Simulation summary

Within DFT (PBE), Ge₂Si₅C₅ in Cm (at 12 GPa) is found to have a computed band gap of 0.00 eV.
Within DFT (r2SCAN), a sheet of AlVSe4 (+1.5% biaxial strain in its plane) is found to have a work function of 5.67 eV.
BaSrHfTiO6 in P4/nmm was studied in DFT (LDA) (remark: doubtful), where its hole mass (harmonic mean over directions) equals 1.215 m_e.
zinc-blende BP in F-43m was studied in HSE06@PBE, where its computed band gap equals 1.99 eV. In experiments on it, the band gap is 2.2 eV (powder, optical spectroscopy).
Co₆TiSiGe₅ in P6mm (-1.5% uniaxial strain along [0001]) was studied in SevenNet-l3i5 (machine-learned potential), where its volume equals 12.7 Å³ per atom.
Ir was studied in DFT (PBEsol), where its density of states within about 0.2 eV of the Fermi level equals 0.905 states/eV per atom, its mean Fermi velocity equals 7.938 10⁵ m/s, its shear modulus (Hill average) equals 242.5 GPa, its Young's modulus (Hill average) equals 603.0 GPa, its elastic constant C11 equals 648.7 GPa and its elastic constant C12 equals 262.4 GPa. In experiments on it, the shear modulus is 214 GPa, the Young's modulus is 517 GPa (fcc, 293 K, static), the C11 is 580 GPa (single crystal, 300 K) and the C12 is 242 GPa (fcc, 298 K).
Within DFT (PBE), defect chalcopyrite CdGa₂Te₄ is found to have a lattice constant a of 6.252 Å, a lattice constant c of 12.00 Å, a density of 5.396 g/cm³ and a mean distance to the nearest neighbour of 2.698 Å. In the lab, it shows a = 6.093, c = 11.81 Å (thiogallate) and a density of 5.77 g/cm³ (defect chalcopyrite).
Rb2Te in P63/mmc (at 4.5 GPa) was studied in DFT (LDA), where its volume equals 32.2 Å³ per atom.
Ga₅AlP₆ in P3m1 (+1% uniaxial strain along [1-100]) was studied in DFT (PBE), where its hole mass (harmonic mean over directions) equals 0.264 m_e, its energy relative to the unstrained cell equals 0.812 meV/atom and its uniaxial stress, positive in tension equals 1.332 GPa.
Zn3TeO6 in R3 (-2.4% biaxial strain in the (0001) plane) was studied in HSE06@PBE, where its computed band gap equals 3.18 eV.
Within PBE+D3(BJ), Sb₂Te₃ in R3̄m (at 2 GPa) is found to have a lattice constant a of 4.220 Å, a lattice constant c of 29.33 Å, a density of 6.897 g/cm³, a mean distance to the nearest neighbour of 3.011 Å, a shortest distance from Te to its first shell of neighbours of 2.984 Å and a longest distance from Te to its first shell of neighbours of 3.116 Å. In the lab, Sb2Te3 (rhombohedral tetradymite, R-3m) at ambient pressure shows a = 4.256, c = 30.363 Å (300 K, hexagonal setting, powder XRD). In the lab, Sb2Te3 (tetradymite, R-3m) at ambient pressure shows a density of 6.44 g/cm³.
ordered Sn₀.₅Ge₀.₅ in R3m (-0.8% biaxial strain in the (0001) plane) was studied in PBE+D3, where its volume equals 29.9 Å³ per atom.
Ag₅Pd₃ in I4/mmm was studied in PET-OMat-S (machine-learned potential), where its formation energy equals -0.07 eV per atom.
Within DFT (PBE), LaMn₄Zn₈ in I4/mmm is found to have a magnetic moment of 0.78 μB per atom.
Within HSE06@PBE, wurtzite GaAs in P6₃mc is found to have a computed band gap of 1.25 eV. Experiment gives GaAs (phase not stated) a band gap of 1.4 eV (n+ layer, rounded value).
ordered W₀.₂₅Mo₀.₇₅C in Pmm2 (+2.4% biaxial strain in the (001) plane, other dimensions held) was studied in SevenNet-0 (machine-learned potential), where its energy relative to the unstrained cell equals 31.26 meV/atom and its mean in-plane stress, positive in tension equals 18.73 GPa.